Calculated properties

orthorhombic CrV2Nb3 [Cmmm] by r2SCAN-L -> average volume per atom 15.5 Å³ per atom
tetragonal silver aluminate [I-42d] by TPSS -> average volume per atom 12.8 Å³ per atom; vs experiment: AgAlO2 (P63/mmc): volume = 11.09 Å³/atom (diffraction)
Zr2TaIn [P4/mmm] by DFT-HSE06 -> average volume per atom 21.3 Å³ per atom
PbHg3SeTe3 [R3m] by DFT-r2SCAN -> average volume per atom 36.6 Å³ per atom
orthorhombic RuW2NbC4 [Cmm2] by DFT-PBEsol -> average volume per atom 10.3 Å³ per atom
rhombohedral ordered In0.75Ga0.25Se0.5S0.5 [R3m], +1% biaxial strain in the (0001) plane by rev-vdW-DF2 -> average volume per atom 27.3 Å³ per atom
orthorhombic GaB2P3 [Imm2] by MS-PBEl -> average volume per atom 14.2 Å³ per atom
cubic AuSc2Ga [Fm-3m] by PET-OMAD-S (machine-learned potential) -> average volume per atom 18.7 Å³ per atom
tetragonal PtMgSrGe2 [I-4m2] by DFT-HSE06 -> average volume per atom 20.5 Å³ per atom
rhombohedral GaCo3Sc2 [R-3m], +1% uniaxial strain along [1-100] by DFT-HSE06 -> average volume per atom 13.9 Å³ per atom
tetragonal AuVZr [P4/nmm], at 2.5 GPa by SevenNet-0 (machine-learned potential) -> average volume per atom 18.0 Å³ per atom
tetragonal TeO2F2 [P4/mmm] by r2SCAN+rVV10 -> average volume per atom 17.9 Å³ per atom